With r2SCAN, we obtain for CaHfNbIr2 in I-4m2 an absorption cross section per particle volume (C$_{abs}$/V) for a small sphere immersed in water, 400 to 700 nm of 15 μm²/μm³ and an absorption cross section per particle volume (C$_{abs}$/V) for a small sphere immersed in water, 700 to 1350 nm of 7.1 μm²/μm³.

Calculations on CaMnF4 in C2/c with r²SCAN+U yield a volume magnetization μ$_{0M}$ of 0.74 T.

With r²SCAN+rVV10, we obtain for C₃H₅CdNO₂S in P2₁2₁2₁ a cell volume per atom of 10 A^3/atom. Measurements on it find a volume of 9.80 Å³/atom (150 K, diffraction).

With r2SCAN, we obtain for anorthite (CAS2) in #2 a hole effective mass at 11° from the a axis of 4.9 m_e, a hole effective mass at 30° from the c* axis of 29 m_e and a hole effective mass at 28° from the b axis of 46 m_e.

With r2SCAN, we obtain for Fe6Ga2Al in C2/m a bulk modulus B of 156 GPa.

Calculations on Rb$_2$TcO$_4$ in #62 with HSE06 yield a calculated E$_g$^dir of 1.53 eV.

Calculations on C$_{13}$H$_9$BrN$_2$ in #2 with r²SCAN+rVV10 yield an elastic tensor component C$_{44}$ of 7.4 GPa, an elastic tensor component C$_{55}$ of 1.8 GPa, an elastic tensor component C$_{66}$ of 2.3 GPa, an elastic tensor component C$_{14}$ of 0.6 GPa, an elastic tensor component C$_{15}$ of -1.0 GPa and an elastic tensor component C$_{16}$ of 1.5 GPa.

With r²SCAN+rVV10, we obtain for Ba5Ge2Te2 in Cmce a zz component of the Ge electric-field-gradient tensor in its principal axis system of 13.3 ×10²¹ V/m², an asymmetry parameter of the electric field gradient at Ge of 0.07, a size of the Ge NMR quadrupolar coupling C$_Q$ of 62.9 MHz, a highest nuclear quadrupole resonance frequency of germanium of 10.5 MHz, a zz component of the Te electric-field-gradient tensor in its principal axis system of 1.97 ×10²¹ V/m² and an asymmetry parameter of the electric field gradient at Te of 0.34.